First-principles data

Within r2SCAN+U, CeCl₆K₃ [R3̄, no. 148] is found to have a cell volume per atom of 35 A^3/atom. Al₅MnY [P4/mmm, no. 123] was studied in r2SCAN, where its cell volume per atom equals 18 A^3/atom. La2Ni16Ga [R3m] was studied in r2SCAN, where its cell volume per atom equals 13 A^3/atom. Within r2SCAN, TiNi10B3 [Fm-3m] is found to have a cell volume per atom of 10 A^3/atom. Within r2SCAN, In$_3$NbTi$_4$ [I4/mmm] is found to have a cell volume per atom of 18 A^3/atom. BaS$_4$Sc$_2$ [Cmcm] was studied in r2SCAN, where its cell volume per atom equals 23 A^3/atom. Within r2SCAN+rVV10, Br$_6$In$_2$Tl$_3$ [C2/m] is found to have a cell volume per atom of 32 A^3/atom. Within r2SCAN, Ni$_4$Ti$_5$V [Pmma] is found to have a cell volume per atom of 14 A^3/atom. Within r2SCAN+rVV10, K$_2$LaTe$_4$Y [P2/m] is found to have a cell volume per atom of 37 A^3/atom. Within r2SCAN, FeGe$_4$Ni$_{15}$ [P4/mmm] is found to have a cell volume per atom of 11 A^3/atom. Within r2SCAN, RbBiCr4O14 [P21/c] is found to have a cell volume per atom of 16 A^3/atom. Experiment gives it a volume of 15.68 Å³/atom (diffraction). Ba$_3$Ga$_2$InSr$_3$ [P$\bar{6}$2m] was studied in r2SCAN, where its cell volume per atom equals 41 A^3/atom.